{"formula": "ordered MoS0.25Se0.25Te1.5", "sg": "Pm, no. 6", "case": "In_Mo center (site 1 of 4), 1 in 8", "xc": "MACE-MPA-0 (machine-learned potential)", "remark": "doubtful: it includes the strain energy of another functional's geometry", "substitutional energy [eV]": 2.58}
{"formula": "In2 N5 Y3", "sg": "R-3m, no. 166", "xc": "PET-OMat-S (machine-learned potential)", "cell volume per atom [Å3/atom]": 14.0}
{"formula": "Cl8 Li6 V1", "sg": "Fm-3m, no. 225", "xc": "DFT (PBE)", "net spin moment [μB/atom]": 0.20}
{"formula": "lanthanum aluminium oxide", "sg": "I4/mcm, no. 140", "experimental value": "LaAlO3 (Pm-3m): volume 11.08 Å³/atom (diffraction)", "xc": "DFT (PBE)", "cell volume per atom [Å3/atom]": 11.2}
{"formula": "N4 Nb2 Ta1 Ti1", "sg": "P3m1, no. 156", "case": "V_N^0 center (next to 3 Ta and 3 Ti), under +1.5% of biaxial strain in the (0001) plane, 32-atom cell, from the pure elements", "xc": "DFT (PBE)", "remark": "doubtful: it includes the strain energy of another functional's geometry", "formation energy [eV]": 2.82}
{"formula": "C1 Ge1 Si2", "sg": "P-4m2, no. 115", "xc": "revPBE", "remark": "doubtful: it includes the strain energy of another functional's geometry", "mixing enthalpy with respect to F-43m SiC and F-43m SiGe [meV per atom]": 434.0}
{"formula": "ordered In0.5Ga0.5Se", "sg": "Pm, no. 6", "xc": "SevenNet-l3i5+D3(BJ) (machine-learned potential)", "shear modulus (VRH average) [GPa]": 12.71, "E_VRH [GPa]": 33.33}
{"formula": "MgTe", "case": "(10-10) film, about 12 Å thick, with Se for the outermost Te", "xc": "LAK", "E_vac − E_VBM [eV]": 6.14}
{"formula": "Ga3AlAs4", "sg": "P3m1", "case": "(11-20) surface, 6.0 Å film", "xc": "WC", "electron affinity [eV]": 4.45}
{"formula": "SnSi9C2", "sg": "Cm", "case": "neutral C vacancy (next to 4 Si), 36-atom cell", "xc": "GFN1-xTB (tight binding)", "DOS within ~0.4 eV of EF [states/eV per atom]": 0.203}
{"formula": "ordered Ge0.5Si2.5N4", "sg": "Pm, no. 6", "case": "Ge_N^0 center (site 6 of 8), 28-atom cell", "xc": "RPBE", "remark": "doubtful", "total spin magnetic moment of the cell [Bohr magnetons]": 0.499, "maximum atom-resolved spin moment [Bohr magnetons]": 0.099}
{"formula": "Cd1 S4 Te2 Zn5", "sg": "Cm, no. 8", "xc": "DFT (PBEsol)", "mean nearest-neighbour (NN) distance of tellurium for a coordination number of 4 [Å]": 2.644}
{"formula": "ordered Mg0.5Cd0.5Cl2", "sg": "C2/m, no. 12", "case": "Sb_Cd center, 1 in 6", "xc": "PBE+D3(BJ)", "computed largest gap near EF [eV]": 2.484, "computed highest occupied to lowest unoccupied eigenvalue gap [eV]": 0.812}
{"formula": "Ba1 Ca1 Re1 S6 Sr1", "sg": "I-4, no. 82", "xc": "revPBE", "remark": "doubtful: it includes the strain energy of another functional's geometry", "enthalpy of formation [eV/atom]": -1.13}
{"formula": "low cristobalite (silicon(IV) oxide)", "case": "(001) surface plane, 12.4 Å film", "experimental value": "SiO2 (amorphous): mean surface energy 0.27 J/m² (surface enthalpy)", "xc": "r2SCAN meta-GGA", "remark": "doubtful: it includes the strain energy of another functional's geometry", "specific surface energy [J/m2]": 2.09}
{"formula": "ordered Hf0.5Zr0.5Br2Cl2", "sg": "P2, no. 3", "xc": "optB88-vdW", "remark": "doubtful", "hole eff. mass (directional harmonic avg.) [m_0]": 1.510}
{"formula": "ScInN2", "case": "(11-20) film, about 7 Å thick, with Y for the outermost Sc", "xc": "HSEsol", "electron affinity [eV]": 2.69}
{"formula": "BaCd2Sb2", "sg": "P-3m1", "case": "(10-11) surface, 7.5 Å film", "xc": "DFT (PBE)", "E_vac − E_VBM [eV]": 3.78}
{"formula": "MoAlB MAB phase", "sg": "Cmcm, no. 63", "case": "(001) surface plane, 10.8 Å film", "xc": "WC", "remark": "doubtful: it includes the strain energy of another functional's geometry", "specific surface energy [J/m2]": 3.12}
{"formula": "GaAl2AsSb2", "sg": "Imm2", "xc": "r2SCAN meta-GGA", "unit-cell edge length a [Å]": 4.255, "unit-cell parameter b [Å]": 12.74, "c-axis length [Å]": 5.996, "ρ [g cm⁻³]": 4.518, "mean NN distance [Å]": 2.536, "smallest interatomic separation [Å]": 2.462}
{"formula": "ordered Ta0.5Nb0.5PO5", "sg": "P4mm, no. 99", "xc": "SevenNet-l3i5+D3(BJ) (machine-learned potential)", "enthalpy of formation [eV/atom]": -2.51}
{"formula": "tetragonal strontium hafnium oxide", "sg": "I4/mcm, no. 140", "case": "La_Sr center, 1 in 6", "xc": "vdW-DF-cx", "remark": "doubtful: it includes the strain energy of another functional's geometry", "substitutional energy [eV]": 1.24}
{"formula": "Al2 Cu1", "sg": "P-3m1, no. 164", "case": "(11-20) surface plane, 4.3 Å film", "xc": "r2SCAN meta-GGA", "specific surface energy [J/m2]": 1.23}
{"formula": "ordered GaTe0.25S0.25Se0.5", "sg": "P3m1, no. 156", "case": "Br_S center, 1 in 4", "xc": "r2SCAN+D3(BJ)-ATM", "remark": "doubtful: the moment doesn't fit the electron count, so bands are partly filled on this k-mesh", "total spin magnetic moment of the cell [Bohr magnetons]": 0.556, "maximum atom-resolved spin moment [Bohr magnetons]": 0.035}
{"formula": "AlBN2", "sg": "P-4m2", "case": "neutral Al vacancy, 64-atom cell, from the pure elements", "xc": "DFT (PBEsol)", "formation energy [eV]": 7.02}
{"formula": "Hf2 S6 Zr1", "sg": "C2/m, no. 12", "case": "2D sheet, 1 layer", "xc": "DFT-LDA", "E_vac − E_VBM [eV]": 6.53}
{"formula": "Hf1 N2 Sc1", "sg": "P4/mmm, no. 123", "xc": "HSE06 hybrid DFT", "computed bandgap energy [eV]": 0.00}
{"formula": "ordered BaSe0.75S0.25", "sg": "Pm-3m, no. 221", "xc": "DFT (PBE)", "speed of sound (longitudinal, polycrystalline) [km/s]": 3.752, "transverse wave speed cT in a polycrystalline solid [km/s]": 2.155, "ΘD (elastic) [K]": 215.8}
{"formula": "Bi2 Ca1 O6", "sg": "Pmn21, no. 31", "xc": "DFT (PBEsol)", "CBM effective mass [m_0]": 0.90}
{"formula": "Al1 B1 P2", "case": "2D sheet", "xc": "HSE06@PBE", "electron affinity [eV]": 3.34}
{"formula": "AlB2-type scandium diboride", "case": "(11-20) surface plane, 7.8 Å film", "xc": "DFT (PBEsol)", "mean NN distance [Å]": 1.960, "z_max − z_min of the slab's atomic positions [Å]": 6.404, "smallest interatomic separation [Å]": 1.624}
{"formula": "ordered NiS0.5Se0.5", "sg": "P-6m2, no. 187", "case": "(11-20) surface plane, 3.5 Å film", "xc": "DFT (PBEsol)", "mean NN distance [Å]": 2.225, "z_max − z_min of the slab's atomic positions [Å]": 2.454, "smallest interatomic separation [Å]": 2.182}